DFT results

crystal	symmetry	system	method	result	observed
ordered InP$_{0.2}$As$_{0.8}$	I-4, No. 82	under biaxial strain of +2% in the (001) plane, other dimensions fixed	GGA-PBEsol	strain-induced change in total energy 8.273 meV/atom; average in-plane stress (σ$_{xx}$ + σ$_{yy}$)/2 (tensile > 0) 2.307 GPa	-
2H delafossite CuInO$_{2}$	-	-	r²SCAN+D4	V/N 13.6 Å³/atom	CuInO2 (R-3m): volume 13.60 Å³/atom (diffraction)
PbAl$_{2}$HfO$_{6}$	P4/mmm, No. 123	-	GGA-PBE	m$_{e}$* 0.50 m_0	-
InSe	-	two-dimensional (2D) nanosheet, strained +1% along both in-plane axes	vdW-DF-cx	strain-induced change in total energy 1.373 meV/atom; mean normal membrane stress (tension positive) 0.659 N/m	-
ordered Ge$_{0.125}$Si$_{0.875}$	Cm, No. 8	-	HSE	calculated minimum direct band gap 1.552 eV	-
NbWS$_{4}$	P-6m2, No. 187	(0001)-plane biaxial strain: +0.5%	LDA	V/N 17.7 Å³/atom	-
InGaTe2	I222	+0.8% biaxial strain in the (001) plane	GGA-PBE	a-axis length 7.066 Å; b-axis length 8.463 Å; unit cell dimension c 8.434 Å; crystallographic density D$_{x}$ 5.792 g/cm³; mean nearest-neighbour distance 2.920 Å; shortest Te–X distance (X in the first shell) 2.696 Å	-
Cu$_{3}$Ge	P-6m2, No. 187	under biaxial strain of +1.5% in the (0001) plane, other dimensions fixed	GGA-PBE	density of states within about 0.2 eV of the Fermi energy 0.300 states/eV per atom; mean Fermi velocity ⟨v$_{F}$⟩ 9.836 10⁵ m/s; average in-plane stress (σ$_{xx}$ + σ$_{yy}$)/2 (tensile > 0) 3.304 GPa	-
AgHg$_{2}$InSe$_{4}$	Cm, No. 8	-	MACE-MPA-0 (machine-learned potential)	bulk modulus B 39 GPa	-
ordered CuCl$_{0.75}$Br$_{0.25}$	P4/mmm, No. 123	-	GFN1-xTB (tight binding)	V/N 16.6 Å³/atom	-
Ti$_{2}$CN	R-3m, No. 166	fixed Hf$_{2}$CN cell	GGA-PBE	product of resistivity and electron mean free path in the ab plane 9.489 10⁻¹⁶ Ω m²; ρλ along the c-axis 10.74 10⁻¹⁶ Ω m²	-
In$_{2}$Ga$_{6}$Se$_{5}$S$_{3}$	P3m1, No. 156	-	PBEsol+D3(BJ)	hole effective mass (harmonic mean over directions) 0.231 m_0	-
CdCrO$_{4}$	I4$_{1}$/amd, No. 141	-	GGA-PBEsol	static k value 11.9	-
Fe$_{7}$Pt$_{8}$Pd	Cmmm, No. 65	-	SevenNet-0 (machine-learned potential)	modulus of rigidity (Hill average) 53.39 GPa; Young's modulus E in the Hill approximation 144.9 GPa; Voigt-Reuss-Hill Poisson ratio ν$_{VRH}$ 0.357; aggregate compressional wave velocity V$_{P}$ 3.971 km s⁻¹; v$_{t}$ (polycrystal) 1.873 km s⁻¹; Debye temperature from elastic constants 260.1 K	-
LiBaLaTeO$_{6}$	F-43m, No. 216	-	r²SCAN+D4	m$_{e}$* 1.61 m_0	-
Sn$_{3}$S$_{4}$Se$_{2}$	-	two-dimensional (2D) nanosheet, fixed Mo$_{3}$S$_{4}$Se$_{2}$ cell	GGA-PBEsol	mean nearest-neighbour distance 2.475 Å; thickness between the outermost atoms 6.521 Å; mean distance d$_{avg}$ of the 6 nearest atoms from the Sn site 2.725 Å	-